compound; symmetry; case; method; result; experimental value
tetragonal Cu4Ag3; I4mm; -; LAK; electronic DOS in a window of about ±0.4 eV centered on the Fermi energy 0.275 states/eV per atom; -
rhombohedral Zn4MgS4Te; R3m; -; PET-MAD-S 1.6 (machine-learned potential); "C44 24.53 GPa; Poisson's ratio (Hill) 0.306; longitudinal wave speed c_L in a polycrystal 4.980 km s⁻¹; shear sound speed (polycrystalline) 2.634 km s⁻¹; θ_D^el 313.4 K"; -
tetragonal Pt3Ti(100) surface; I4/mmm; film 5.8 angstroms in thickness; hybrid DFT (HSE06); electron work function 4.70 eV; Pt3Ti (Pm-3m): work function = 5.02 eV (single crystal, (111) face, ultraviolet photoelectron spectroscopy)
cubic BiSnAu(110) surface; F-43m; film 7.2 angstroms in thickness; hybrid DFT (HSE06); electronic DOS in a window of about ±0.2 eV centered on the Fermi energy 0.217 states/eV per atom; -
orthorhombic Cu2MgSiS4; Pmn2_1; Cd(Cu), on 1 of 8 sublattice sites; DFT (r2SCAN); "cell length a 7.498 Å; lattice parameter b 6.562 Å; unit-cell edge length c 6.221 Å; mean distance between the dopant and its 4 nearest neighbours 2.645 Å; change in average atomic volume 2.642 %"; -
tetragonal PdRb2H4; P4_2/mnm; -; hybrid DFT (HSE06); "cell length a 5.891 Å; unit-cell edge length c 8.674 Å; ρ_calc 3.104 g/cc; average nearest-neighbour interatomic distance 2.031 Å; closest atom–atom distance 1.646 Å"; a = 5.827, c = 8.495 Å (diffraction)
TaNb2Mo5; I4/mmm; (100) surface, 4.5 Å film; DFT-LDA; electron work function 4.31 eV; -
Ga5InTeSe5; -; neutral In(Ga) (site 1 of 5) in a sheet, relative to the pure elements, supercell of 36 atoms; PET-OMat-S (machine-learned potential); defect formation energy 0.27 eV; -